Relaxed structures from a DFT study of interstitial As in BaTiO3 (R3m)

They can include metastable forms and reference structures, such as a clean host or a free molecule. Learned potentials proposed many of the starting structures, and made any amorphous part.

A periodic cell (AsBa12O36Ti12, charge +3), relaxed in r2SCAN with forces of up to 0.33 eV/Å left:
61
Lattice="-5.6797 6.5584 -4.6628 2.8399 8.198 4.6628 5.6797 6.5584 -4.6628" pbc="T T T"
Ba 0.014 13.12 -9.302
O 1.287 12.377 -7.091
O -2.814 9.82 -6.86
O 1.54 17.231 -6.856
Ti -0.163 13.152 -5.876
Ba 2.191 11.139 -5.172
O -2.821 6.526 -4.617
O 1.259 8.931 -4.558
O -0.198 11.444 -4.598
O 1.522 13.92 -4.562
O -1.37 14.008 -4.606
O 2.908 16.35 -4.579
O 2.873 6.576 -4.543
O -1.476 8.979 -4.536
O 4.286 9.138 -4.531
O 1.429 18.895 -4.504
O 4.4 13.859 -4.364
As 4.003 12.156 -3.588
Ti 5.694 9.722 -3.491
Ti -0.153 9.752 -3.545
Ti 2.739 14.835 -3.49
Ba 0.034 13.084 -2.361
Ba 2.74 17.997 -2.388
Ba -0.045 3.3 -2.266
Ba -2.877 8.137 -2.269
Ba 2.778 8.253 -2.346
O -2.717 13.121 -2.266
O 1.456 15.556 -2.271
O -1.412 5.747 -2.187
O 1.386 5.76 -2.19
O 4.218 5.827 -2.215
O -0.057 8.188 -2.202
O 5.637 8.271 -2.239
O -1.392 10.635 -2.225
O 1.541 10.726 -2.238
O 4.424 10.904 -2.225
O 3.111 13.129 -2.234
O -1.357 15.618 -2.246
O 4.324 15.581 -2.225
Ba 6.033 13.245 -2.051
Ti -0.013 6.561 -1.262
Ti 5.674 16.331 -1.262
Ti -2.755 11.416 -1.224
Ti -0.061 16.424 -1.21
Ti 2.734 11.418 -1.022
Ba 2.787 4.926 0.044
Ba 0.009 9.79 0.048
Ba 5.687 9.896 0.025
O -1.362 12.295 0.044
O 1.446 12.332 0.033
Ba 2.855 14.738 0.011
O 1.391 2.482 0.082
O 1.547 7.458 0.111
O 2.908 9.884 0.064
O 4.307 12.345 0.182
O 0.014 5.064 0.297
Ti -0.062 13.156 1.023
Ti 2.884 8.162 1.135
Ti 5.656 13.126 1.154
O 0.016 11.349 2.274
O 1.477 9.052 2.435
